DFT results

compound; symmetry; theory; remark; highest-frequency Γ mode without LO–TO splitting [1/cm]; measured
TiNi₂Si₆; P-3m1; DFT-PBEsol; without LO-TO splitting; 412; -
Mg₃Zr₄; I4/mmm; PET-MAD-S 1.6 (machine-learned potential); without LO-TO splitting; 235; -
Cd₅OS₄; I-4m2; SevenNet-0 (machine-learned potential); without LO-TO splitting; 320; -
PtNi₄Cu₄; I4/mmm; MACE-MPA-0 (machine-learned potential); without LO-TO splitting; 237; -
Sb2SeTe2; P21/m; rVV10; without LO-TO splitting; 169; Sb2SeTe2 (rhombohedral tetradymite-type, R-3m): highest zone-centre phonon 168 cm⁻¹ (300 K, polarised micro-Raman)
ZrNbAlC; P-3m1; MACE-MPA-0 (machine-learned potential); without LO-TO splitting; 522; -
AgCu₂Al; P4mm; DFT-PBEsol; without LO-TO splitting; 281; -
SrRhCoSi₂; I-4m2; DFT-PBEsol; without LO-TO splitting; 401; -
ScRhSi₃; Cmmm; PET-OMAD-S (machine-learned potential); without LO-TO splitting; 480; -
Pd₄SiP; I4₁/amd; DFT-PBEsol; without LO-TO splitting; 348; -
RbKNaSb; F-43m; DFT-PBEsol; without LO-TO splitting; 128; -
ordered Mg₀.₅Zn₀.₅Sn₂O₃; Cm; rVV10; without LO-TO splitting; 562; -
W₄Pt₅Cu; P4/mmm; MACE-MPA-0 (machine-learned potential); without LO-TO splitting; 193; -
Nb₂WTiO₈; Cmmm; DFT-PBEsol; without LO-TO splitting; 688; -
MnFeB₂; Amm2; PET-OMat-S (machine-learned potential); without LO-TO splitting; 737; -
LaCuZnGa₂; I-4m2; PET-MAD-S 1.6 (machine-learned potential); without LO-TO splitting; 190; -
V₄Mo₅; I4/mmm; PET-OMat-S (machine-learned potential); without LO-TO splitting; 291; -
LiFeCl₄; I-4; DFT (LDA); without LO-TO splitting; 385; -
La₃AuZn₂; P4/mmm; DFT-PBEsol; without LO-TO splitting; 123; -
Hf4ZrSe10; C2/m; PET-OMAD-S+D3(BJ) (machine-learned potential); without LO-TO splitting; 236; -
ordered In₀.₄Al₀.₆P₀.₈Sb₀.₂; Cm; DFT-PBEsol; without LO-TO splitting; 424; -
MnFeNi2; R3m; DFT (r2SCAN); "doubtful; without LO-TO splitting"; 307; -
Fe5Co4Ni; P4/m; DFT-PBEsol; without LO-TO splitting; 293; -
Co₅Pd; P-3m1; DFT-PBEsol; without LO-TO splitting; 281; -
Ti₅Ru₄Cu; P4/m; DFT-PBEsol; without LO-TO splitting; 334; -
Sb₂Te₃; Fdd2; DFT-PBEsol; without LO-TO splitting; 160; Sb2Te3 (rhombohedral): highest zone-centre phonon 165 cm⁻¹ (A1g mode)
Au₈AgIn₂; Immm; PET-MAD-S 1.6 (machine-learned potential); without LO-TO splitting; 140; -
Cu2CrS4; P-42m; rVV10; without LO-TO splitting; 452; -
Mg₂Pd₃Sn; P-3m1; DFT-PBEsol; without LO-TO splitting; 269; -
Fe₃N₂; Pnma; DFT-PBEsol; without LO-TO splitting; 577; -
Rb2PBr5; I4mm; DFT-PBEsol; without LO-TO splitting; 376; -
RbCaBrI₂; P2₁/m; MACE-MPA-0 (machine-learned potential); without LO-TO splitting; 203; -